1. beta-Si3N4, -3% uniaxial strain parallel to [1-100]: PBEsol+D3(BJ) volume per atom 10.2 Å3/atom; vs observed: unstrained Si3N4 (P63/m): volume = 10.39 Å³/atom (150 K, diffraction)